DFT results

compound  symmetry  system  functional  remark  result  lab value
Al1 O8 Rb1 Se2  P-3m1, trigonal  under 8 GPa  optB88-vdW  -  electron band mass 0.52 m₀  -
Cr1 Hf2 N4 Zr1  Pmmm, orthorhombic  -  r2SCAN+SOC  -  net spin moment 0.36 μB/atom  -
pyrite-type MgSe2  -  -  DFT-LDA  doubtful  mh* (harmonic average over directions) 0.614 m₀  -
cubic barium zirconate  Pm-3m, cubic  -  SevenNet-l3i5 (machine-learned potential)  -  B0 149 GPa  -
Cd1 Se1 Te1 Zn1  R3m, rhombohedral  -  DFT-LDA  -  softest optical mode frequency at q = 0 (negative if unstable) 32.86 cm-1  -
K3NaAu2As2  Pm  -  GGA-PBEsol  -  mh* (harmonic average over directions) 1.077 m₀  -
Cu1 Ga2 In1 Te4  I-42m, tetragonal  -  GGA-PBEsol  -  ΔHf -0.09 eV atom⁻¹  -
TiRuRhAl  F-43m  -1.2% biaxial strain in the (110) plane  HSE06 hybrid DFT  -  cell volume per atom 13.4 Å³ per atom  -
Ca1 Ge2 P2  R-3m, rhombohedral  (0001) plane strained biaxially by -1.6%  GGA-PBEsol  -  cell volume per atom 19.7 Å³ per atom  -
F6 Mn1 Na2  P-31m, trigonal  spins antiparallel between neighbouring (10-10) planes  TM  doubtful: it includes the strain energy of another functional's geometry  E − EFM (FM-initialized reference) -3.36 meV per Mn atom  -
MnCo4Pt  P2/m  -  SevenNet-0 (machine-learned potential)  -  ΔHf -0.04 eV atom⁻¹  -
β-oxygen  -  under 0.5 GPa  TPSS  -  largest local magnetic moment (spin contribution) 0.802 Bohr magnetons  -
Nb1 Si2 Zr2  P4/mbm, tetragonal  uniaxial strain ε = -2.4% along [110]  SG4  -  DOS within ~0.2 eV of EF 0.410 states/eV per atom; strain energy per atom 9.064 meV/atom; tension-positive uniaxial stress -6.795 GPa  -
VS2 (vanadium disulfide)  Pa-3, cubic  parallel spins  HSE06 hybrid DFT  -  largest local magnetic moment (spin contribution) 2.537 Bohr magnetons  -
Pb5SO8  P21/c  +2% biaxial strain in the (001) plane  GGA-PBEsol  -  a-axis lattice constant 7.492 Å; lattice constant b 11.90 Å; cell parameter along the c axis 11.38 Å; calculated density 7.834 g/cm3; mean NN distance 1.982 Å; shortest bond length from S to its first coordination sphere 1.490 Å  Pb5SO8 (P21/c): a = 7.297, b = 11.698, c = 11.498 Å (diffraction, on the paper's own axes); unstrained Pb5SO8 (P21/c): density = 8.15 g/cm³
Te4 Ti2 Zn1  C2/m, monoclinic  -  optB88-vdW  doubtful: it includes the strain energy of another functional's geometry  ΔHf -0.56 eV atom⁻¹  -